Ba2FeO2F2 [I4/mmm]; HSE06 hybrid DFT (remark: without LO-TO splitting); maximum zone-center phonon frequency (no LO-TO splitting) 398 cm-1
orthorhombic Cu2GeSSe2 [Cmc2_1]; MACE-MPA-0 (machine-learned potential); min. optical phonon freq. at Γ (imag. as negative) 47.06 cm-1
rhombohedral NaScPoTe [R-3m]; DFT (PBEsol); directionally averaged hole effective mass (harmonic mean) 0.213 m_0
triclinic ordered Sn0.5Si0.5C2 [P1]; HISS (remark: doubtful: the cells may differ in a second way, such as a distortion that only some of them made, so their differences needn't come from the stated change); calculated band gap Eg 0.0 eV
GeSi7 [P3m1], -1.5% biaxial strain in the (10-10) plane, other dimensions held; r2SCANh; calculated band gap Eg 0.8 eV
PtCu2Al [P4/mmm]; DFT-LDA; E_f -0.5 eV/atom
orthorhombic BaAgO2 [Cmcm]; r2SCAN+D3(BJ); average DOS within approximately ±0.2 eV of the Fermi level 0.735 states/eV per atom
rock-salt MgSe [Fm-3m], +1.8% shear strain between [110] and [001]; HSE03; calculated band gap Eg 2.3 eV; vs measured: unstrained MgSe (zinc blende, F-43m): band gap = 4.05 eV (300 K)
trigonal Cs2RbI3 [P-3m1]; sX-LDA; calculated band gap Eg 4.2 eV
SnF4 [I-43m]; DFT-LDA; min. optical phonon freq. at Γ (imag. as negative) -122.9 cm-1
cubic aluminium (Al) [Fm-3m], -1.2% [111] uniaxial strain; HSE06 hybrid DFT; average volume per atom 16 Å3/atom; vs measured: unstrained Al (Fm-3m): volume = 16.41 Å³/atom (diffraction)
trigonal Sr2CaO3 [P-3m1]; PET-OMAD-S (machine-learned potential); bulk modulus B 95 GPa
rhombohedral SnB2TiS6 [R-3], (0001) in-plane biaxial strain of +0.5%; r2SCAN meta-GGA; strain-induced change in total energy 0.369 meV per atom; mean in-plane stress (negative in compression) 0.590 GPa
rhombohedral Co5Al2 [R-3m]; SevenNet-0 (machine-learned potential); E_f -0.3 eV/atom
triclinic ZnCdAl2Br8 [P1]; r2SCAN+D3(BJ); min. optical phonon freq. at Γ (imag. as negative) 30.62 cm-1
monoclinic Cu2ZnSiSe2Te2 [C2]; PET-OMat-S (machine-learned potential) (remark: without LO-TO splitting); maximum zone-center phonon frequency (no LO-TO splitting) 360 cm-1
Zr2AlN [R3m]; DFT-LDA (remark: doubtful: it includes the strain energy of another functional's geometry); E_f -1.3 eV/atom
tetragonal Na2SrBiF [P4/mmm]; PET-MAD-S 1.6 (machine-learned potential) (remark: without LO-TO splitting); maximum zone-center phonon frequency (no LO-TO splitting) 222 cm-1
MnCoNi4 [Pmm2]; rev-vdW-DF2; net magnetic moment μ 1.2 μ_B/atom
Y2Fe4Si3Ge [Amm2], +1.2% biaxial strain in the (001) plane; r2SCAN meta-GGA; longest center-to-vertex distance in the Si coordination polyhedron 2.257 angstrom; (001) out-of-plane strain -0.972 %
tetragonal NaBaBi [P4/nmm]; r2SCAN meta-GGA; directionally averaged hole effective mass (harmonic mean) 0.287 m_0
SrSnS2 [Cm]; HSE06 hybrid DFT; calculated band gap Eg 0.9 eV
ZnAlAsSe [R3m]; B3LYP; calculated band gap Eg 2.8 eV
In2AlGaO6 [Cm]; HSE06+D3(BJ); E_f -2.0 eV/atom
tetragonal BiCuSeO [P4/nmm], under 12 GPa pressure; LDA+SOC; average volume per atom 15 Å3/atom
monoclinic RhPt2Al2 [C2/m]; TM; average DOS within approximately ±0.4 eV of the Fermi level 0.230 states/eV per atom
Mg6ZrO8 [Fm-3m]; r2SCAN meta-GGA; lattice parameter a 8.578 angstrom; mass density 3.842 g/cm3; mean nearest-neighbor separation 2.106 angstrom
trigonal TiV2Si2C5 [P3m1], at the lattice parameters of TiNb2Si2C5; r2SCAN+SOC; average DOS within approximately ±0.2 eV of the Fermi level 0.486 states/eV per atom
monoclinic RuSbS [P2_1/c]; r2SCAN meta-GGA (remark: without LO-TO splitting); maximum zone-center phonon frequency (no LO-TO splitting) 410 cm-1
Pb2Si3 [R-3m], on the lattice of Sn2Si3; HSE06 hybrid DFT; average DOS within approximately ±0.2 eV of the Fermi level 0.023 states/eV per atom
orthorhombic TiMo2B4 [Immm]; PET-OMAD-S (machine-learned potential); bulk modulus B 264 GPa
hexagonal lead(II) telluride (PbTe) [P6_3/mmc], -0.8% [11-20] uniaxial strain; DFT (PBEsol); average volume per atom 34 Å3/atom; vs measured: unstrained PbTe (Fm-3m): volume = 33.60 Å³/atom (diffraction)